First-principles data

Ca2TiGeAs4 (I-4) by PBEsol (remark: doubtful) => density of states within about 0.2 eV of the Fermi level 0.108 states/eV per atom
Mg3ZnO4 (Pmm2), ε_biax = +1.5% in the (010) plane by PBEsol => lattice constant a 3.544 Å, lattice constant b 4.186 Å, lattice constant c 6.115 Å, density 3.703 g/cm³, mean distance to the nearest neighbour 2.037 Å, shortest distance from O to its first shell of neighbours 2.029 Å
Mg2ZnSn2 (P2/c) by PET-OMAD-S (machine-learned potential) => lowest optical phonon at the zone centre (negative if imaginary) 24.73 cm⁻¹
SnGeSi14 (P-42m) by PBE0 => calculated band gap 1.54 eV
SiPBr (Ima2) by LDA (remark: doubtful) => hole mass (harmonic mean over directions) 0.976 m_e
Sc2GaN3 (P-6m2) by PBEsol => bulk modulus 172 GPa
diamond (C), ε_biax = +2.4% in the (001) plane by PET-MAD-S 1.6 (machine-learned potential) (remark: without LO-TO splitting) => highest zone-center phonon frequency 1245 cm⁻¹ [lab value: unstrained C (diamond, Fd-3m): highest zone-centre phonon 1332 cm⁻¹ (single crystal, Raman)]
HfAl (P4/mmm) by PBEsol => elastic Debye temperature 332.6 K
Na3WN3 (Cc), (010) biaxial strain, ε_∥ = +1.5%, ε_⊥ = 0 by PBE => mean distance to the nearest neighbour 2.117 Å, shortest distance from Na to its first shell of neighbours 2.389 Å, longest distance from Na to its first shell of neighbours 2.894 Å
HfZrGe2S8 (P2) by PBE => formation energy -0.74 eV per atom
ErYHgCd (F-43m) by PET-OMat-S (machine-learned potential) => shear modulus (Hill average) 25.21 GPa, Young's modulus (Hill average) 66.27 GPa, elastic constant C11 78.68 GPa, elastic constant C12 49.74 GPa, elastic constant C44 36.57 GPa, Poisson's ratio (Hill average) 0.314
AsGa2AlN4 (P-4m2), at 6 GPa by r2SCAN+D4 => volume 11.6 Å³ per atom
ZnSnN2 (Pmc21) by LAK => energy relative to the Pna21 order 2.479 meV/atom
LiCuO4 (Amm2), in the AgCuO4 lattice by PBEsol => calculated band gap 0.00 eV
rutile GeO2, uniaxially strained by +1.5% along [110], zero transverse strain by PBE (remark: without LO-TO splitting) => highest zone-center phonon frequency 771 cm⁻¹ [lab value: unstrained GeO2 (rutile-type, P42/mnm): highest zone-centre phonon 873 cm⁻¹ (300 K, micro-Raman spectroscopy)]
Lu2ScNb (Pmm2) by PET-OMat-S (machine-learned potential) => lowest optical phonon at the zone centre (negative if imaginary) 67.42 cm⁻¹
Ba2ZrTiSe6 (P-3m1) by PET-OMAD-S (machine-learned potential) => volume 26.1 Å³ per atom
rock-salt ZrN (Fm-3m) by PBE => volume 12.1 Å³ per atom [lab value: volume 11.99 Å³/atom (diffraction)]
CaGaGeH (P3m1), +2% biaxial strain in the (0001) plane by r2SCAN => hole mass (harmonic mean over directions) 0.224 m_e, energy relative to the unstrained cell 7.289 meV/atom, mean in-plane stress, positive in tension 3.374 GPa
GaAlSeS (P3m1) by PBE+D3(BJ) (remark: without LO-TO splitting) => highest zone-center phonon frequency 474 cm⁻¹
Na3VAs2Cl2 (Fmm2), at a pressure of 2 GPa by vdW-DF-cx (remark: doubtful: the gap is so narrow that the bands may be inverted) => hole mass (harmonic mean over directions) 0.374 m_e
NaCo3B (P6/mmm) by PBE => volume 11.6 Å³ per atom
Ga2PAs (P3m1), at a pressure of 3 GPa by PBE => volume 21.7 Å³ per atom
Ga2Te2ClI, nanosheet, in-plane ε_xx = ε_yy = +1.5% by PW91 (remark: doubtful) => ionization potential 5.87 eV